compound & symmetry & theory & result & experiment \\
\hline
C$_{16}$H$_8$I$_2$N$_2$O$_2$ & #14 & HSE & calculated E$_{gap}$ 1.53 eV & C16H8I2N2O2 (P21/c): optical gap 1.68 eV (film, 20 nm, UV-vis absorption) \\
Mg2NiAg & P4/mmm & r²SCAN & bulk modulus −V(∂P/∂V) 79.3 GPa & - \\
K2Li2PbO4 & C2/m & HSE & calculated E$_{gap}$ 3.02 eV & - \\
B13N2 & R-3m & r²SCAN & electric field gradient (EFG) V$_{zz}$ at nitrogen nuclei 0.84 ×10²¹ V/m²; N-site field-gradient asymmetry parameter 0.61; modulus of the nitrogen nuclear quadrupole coupling e²Qq/h 0.418 MHz; frequency of the uppermost N NQR line 0.376 MHz & - \\
Au$_4$Sb$_2$Te$_3$ & #12 & HSE & calculated E$_{gap}$ 0.00 eV & - \\
ErPdP & #62 & r²SCAN & bulk elastic modulus 130 GPa & - \\
Ni$_{12}$IrCu$_3$ & #123 & r²SCAN & atomic volume 10.9 Å3/atom & - \\
SrMgF4 & Cmcm & r²SCAN & F 2p electron count per atom (filled states) 5.8; band center ε_2p − E$_{VBM}$ of occupied F states -1.32 eV & - \\
La$_3$AlS$_6$ & #36 & r2SCAN+rVV10 & electric field gradient (EFG) V$_{zz}$ at aluminum nuclei -0.67 ×10²¹ V/m²; Al-site field-gradient asymmetry parameter 0.84; modulus of the aluminum nuclear quadrupole coupling e²Qq/h 2.38 MHz; frequency of the uppermost Al NQR line 0.648 MHz & - \\
Hf$_2$CuSi$_4$ & #63 & r²SCAN & atomic volume 15.5 Å3/atom & - \\
Na$_6$VBr$_8$ & #225 & r2SCAN+U+rVV10 & hole effective density of states (Nv) at 300 K 1.7e+21 cm^-3; E(VB) − E(VB−1) in the spin channel of the valence-band maximum 0.00 eV; energy separation between the spin-up and spin-down valence-band maxima 1.63 eV & - \\
InHfRuO$_6$ & #102 & r²SCAN & effective mass of electrons 1.60 m₀ & - \\